Calculated properties

[DFT (r2SCAN)] AlRhU (No. 189), uniaxial [0001] strain of +0.75%: D(E) averaged from about 0.2 eV below to about 0.2 eV above EF = 0.927 states/eV per atom, spin polarization near the Fermi level = 42.14 %, max. atomic spin moment ms = 2.164 μB; vs lab value: unstrained AlRhU (ZrNiAl type, P-62m): ordered moment 0.94 μB (for U, polarized neutron diffraction)
[hybrid DFT (HSE06)] RuCuAl4 (C2/m): D(E) averaged from about 0.2 eV below to about 0.2 eV above EF = 0.155 states/eV per atom
[DFT (r2SCAN)] Sn3Mg3Se2Te4 (No. 12): cell volume per atom = 28.1 Å3/atom
[hybrid DFT (HSE06)] AuBa2N (No. 166): calculated smallest direct gap = 1.157 eV
[hybrid DFT (HSE06)] Ga3SbN2As2 (No. 6) (remark: doubtful: it includes the strain energy of another functional's geometry): enthalpy of formation = -0.09 eV/atom
[rVV10] C4H10NO5Re (No. 29), under 1.5 GPa: cell volume per atom = 8.7 Å3/atom; vs lab value: C4H10NO5Re (Pca21) at ambient pressure: volume 9.40 Å³/atom (100 K, diffraction)
[optB88-vdW] VPb2O4 (No. 139): enthalpy of formation = -1.91 eV/atom
[hybrid DFT (HSE06)] fergusonite NbLaO4, +2.25% [100]/[010] shear strain: mean NN distance = 1.960 angstrom, minimum first-shell distance around Nb = 1.839 angstrom, longest Nb bond length in the first coordination shell = 1.895 angstrom
[MS1] Ni6Hf4CdMg3 (No. 6) (remark: doubtful: the average over energy may be far from the value at the Fermi level itself, and can even change the other way): D(E) averaged from about 0.4 eV below to about 0.4 eV above EF = 0.651 states/eV per atom
[optB86b-vdW] SiMnSe4 (No. 12), -1% biaxial strain parallel to (100): D(E) averaged from about 0.2 eV below to about 0.2 eV above EF = 0.258 states/eV per atom, spin polarization near the Fermi level = -6.46 %, max. atomic spin moment ms = 2.857 μB
[DFT-LDA] C4H8I4Sn (P-421c): cell volume per atom = 17.1 Å3/atom; vs lab value: volume 19.25 Å³/atom (298 K, diffraction)
[PET-MAD-S 1.6 (machine-learned potential)] CdBaAsF (No. 129): cell volume per atom = 23.5 Å3/atom
[DFT (PBEsol)] Zn5Ag (No. 216): bulk modulus B0 = 100 GPa
[HISS] Pd2CoTi2Si4 (No. 164), uniaxial [11-20] strain of +1.6%: D(E) averaged from about 0.2 eV below to about 0.2 eV above EF = 0.412 states/eV per atom, energy relative to the unstrained structure = 1.389 meV/atom, uniaxial stress (tension positive) = 1.937 GPa
[DFT (r2SCAN)] Zr4TiTaN6 (Amm2), +1% biaxial strain in the (100) plane: length of lattice vector a = 5.417 angstrom, lattice parameter b = 3.141 angstrom, unit-cell parameter c = 16.32 angstrom, theoretical density = 8.106 g cm⁻³, mean NN distance = 2.231 angstrom, minimum first-shell distance around Ti = 2.219 angstrom
[PET-OMat-S (machine-learned potential)] Ta4BC (No. 127) (remark: without LO-TO splitting): highest Γ-point phonon frequency = 592 cm^-1